Calculated properties

Crystal; Space group; Case; Theory; Calculated band gap [eV]; experiment
Li3TaO4; C2/m; +2% biaxial strain in the (001) plane, other dimensions held; LDA; 2.77; unstrained Li3TaO4 (alloy, Fm-3m): band gap 4.65 eV
TiGeSi2O8; Immm; +0.8% biaxial strain in the (001) plane; PBEsol; 1.61; -
LuNi2P2; P-3m1, no. 164; -; LDA; 0.00; -
Sr2AgCuS4; C2/m, no. 12; -; HSE06; 0.88; -
Sn3Ge4; R-3m, no. 166; -; BEEF-vdW; 0.00; -
OsRuP4; P2/m, no. 10; -; r2SCANh; 1.26; -
Li2AlIrO4; P2/m, no. 10; +1% (100) biaxial strain; PBEsol; 1.45; -
tetragonal scheelite BiVO4; -; -; GW (G0W0@PBE); 3.37; -
LaY3Pd4O10; Pm; +1.2% biaxial strain in the (001) plane; HSE06; 2.82; -
ScRhCuSi; F-43m, no. 216; -; PBEsol; 0.00; -
SnO2; I-4, no. 82; -; HSE06; 4.00; SnO2 (P42/mnm): band gap 3.6 eV (bulk)
TiMoGe4; C2/m, no. 12; same cell size and shape as VMoGe4; WC; 0.00; -
MgHg3S2Se2; R3m, no. 160; same cell size and shape as MgCd3S2Se2; WC; 0.00; -
RbNaZnO2; I4mm; -; GW (G0W0@HSE06); 4.25; -
MgZn5Se4Te2; P31m, no. 157; -; sX-LDA; 2.04; -
InTaO4; Cmmm, no. 65; -; HSE06; 4.10; -
BaSrHf2O6; R3; -; PBEsol; 4.46; -
NbS; P-6m2, no. 187; -; HSE12s; 0.00; -
GaGe2Sb; I-42d, no. 122; -; N12; 0.00; -
RuCu3; Pmmm, no. 47; -; HISS; 0.00; -
BaSr2CaO4; Cmmm; -; HSE06; 4.18; -
FrK4Br5; Immm, no. 71; +2.4% [010] uniaxial strain; HSE06; 5.26; -
PtAu; R-3m, no. 166; same cell size and shape as PtPd; HSE03; 0.00; unstrained Au0.5Pt0.5 (alloy): band gap 0 eV (metallic, no gap)
Al2PAs; R3m; +2.25% biaxial strain in the (0001) plane, other dimensions held; RS-DDH; 2.10; -